Formula, Symmetry, Functional, Volume [Å³ per atom], measured
tetragonal iron gallium silicide Fe5Ga2Si, "P4/mmm, tetragonal", DFT-r2SCAN, 12, -
nitratine (NaNO3), R-3c, DFT-r2SCAN, 12, volume 12.28 Å³/atom (diffraction)
orthorhombic Cs2SiAs2, "Ibam, orthorhombic", rev-vdW-DF2, 35, volume 35.06 Å³/atom (diffraction)
tetragonal LaBiOTe2, "P4/nmm, tetragonal", optB86b-vdW, 29, -
tetragonal Cu2InBSe4, "I-4, tetragonal", DFT-HSE06, 21, -
AgTi15N8, Imm2, DFT-r2SCAN, 12, -
ZrNbN2, P4/mmm, DFT-r2SCAN, 11, -
orthorhombic Cd2ZnSe2S, "Cmc21, orthorhombic", HSEsol, 25, -
rhombohedral barium bismuth oxide Ba3Bi2O8, "R-3m, rhombohedral", DFT-HSE06, 19, -
Ca2RhCu2, Immm, DFT-r2SCAN, 19, -
monoclinic Sb2OF8, "P2/c, monoclinic", r2SCAN+rVV10, 14, -
Rh2TaGa, Fm-3m, DFT-r2SCAN, 15, -